Computed values

SCAN+rVV10 predicts that As2In3N [P3m1, trigonal] (pressure: 1 GPa) has an electronic DOS in a window of about ±0.4 eV centered on the Fermi energy of 0.108 states/eV per atom.

AM05 gives beta-mercuric sulfide ([110] axis strained uniaxially by +3.6%) an energy relative to the unstrained structure of 4.577 meV per atom and a stress along the uniaxial loading direction (positive for tension) of 1.593 GPa.

PET-OMat-S (machine-learned potential) predicts that Mg2Pb3SSe4 [R3m] has a formation energy from the elements of -0.7 eV atom⁻¹.

r2SCAN+D3(BJ)+SOC predicts that beta-oxygen ((0001) plane strained biaxially by -1%) has a magnetic moment of 1.0 μ_B/atom.

PET-MAD-S 1.6 (machine-learned potential) gives Pd12Sn3Sb [Fmm2] a formation energy from the elements of -0.5 eV atom⁻¹.

PBEsol gives Au3Cu3In5Pd [P3m1, trigonal] a formation energy from the elements of -0.1 eV atom⁻¹.

PBEsol predicts that LiMn2P2Yb [P-3m1, trigonal] (remark: not the ground state; doubtful) has a c33 of 202.3 GPa, a c44 of 90.89 GPa, a Poisson's ratio (Voigt–Reuss–Hill average) of 0.229, an isotropic aggregate VP of 5.701 km/s, a polycrystalline transverse sound velocity of 3.378 km/s and a Debye temperature from elastic wave velocities of 469.6 K.

GW (G0W0@r2SCAN) predicts that α-cristobalite SiO2 [P41212] has a computed bandgap energy of 9.0 eV. When SiO2 (α-quartz, P3121) is measured, the band gap is 8.9 eV.

PBEsol gives AlCuRu2 [P4/mmm, tetragonal] an electronic DOS in a window of about ±0.2 eV centered on the Fermi energy of 0.831 states/eV per atom, a ⟨vF⟩ of 3.878 10⁵ m/s, a G_VRH of 110.4 GPa, a Hill-averaged Young's modulus of 286.1 GPa, a c11 of 433.1 GPa and a c12 of 73.29 GPa.

PET-OMat-S (machine-learned potential) gives GeNa2SnZn2 [P-6m2, hexagonal] a c44 of 16.22 GPa, a Poisson's ratio (Voigt–Reuss–Hill average) of 0.264, an isotropic aggregate VP of 3.609 km/s, a polycrystalline transverse sound velocity of 2.044 km/s and a Debye temperature from elastic wave velocities of 244.7 K.

r²SCAN predicts that Ge2Pb2Si [Cm, monoclinic] (+2% strain along the [100] axis, no transverse cell relaxation) has an energy relative to the unstrained structure of 2.954 meV per atom and a stress along the uniaxial loading direction (positive for tension) of 1.763 GPa.

r²SCAN predicts that AlPt3 [Cmmm, orthorhombic] has a formation energy from the elements of -0.6 eV atom⁻¹. Experimentally, AlPt3 (P4/mbm) has a formation enthalpy of -280 kJ/mol (quoted from the de Boer 1988 and Pretorius 1991 compilations).

PBEsol+DMFT gives NiSb2W [P6_3/mmc, hexagonal] a maximum long-time d-shell magnetic moment in the paramagnetic phase of 0.039 μ_B, an instantaneous d-shell moment (maximum over sites) of 0.947 μ_B and a quasiparticle mass renormalisation of 1.083.

r²SCAN gives HfZr5C3N3 [Cm] (-1.2% biaxial strain in the (001) plane) an electronic DOS in a window of about ±0.4 eV centered on the Fermi energy of 0.272 states/eV per atom, an energy relative to the unstrained structure of 5.629 meV per atom and an average in-plane normal stress (+ tensile, − compressive) of -6.053 GPa.

r2SCANh predicts that Ga5C3N [P63mc] has a computed bandgap energy of 1.2 eV.

EAM (force field) gives D03 AlCu3 (+1.5% (110) biaxial strain, out-of-plane dimension fixed) an energy relative to the unstrained structure of 6.939 meV per atom and an average in-plane normal stress (+ tensile, − compressive) of 5.863 GPa.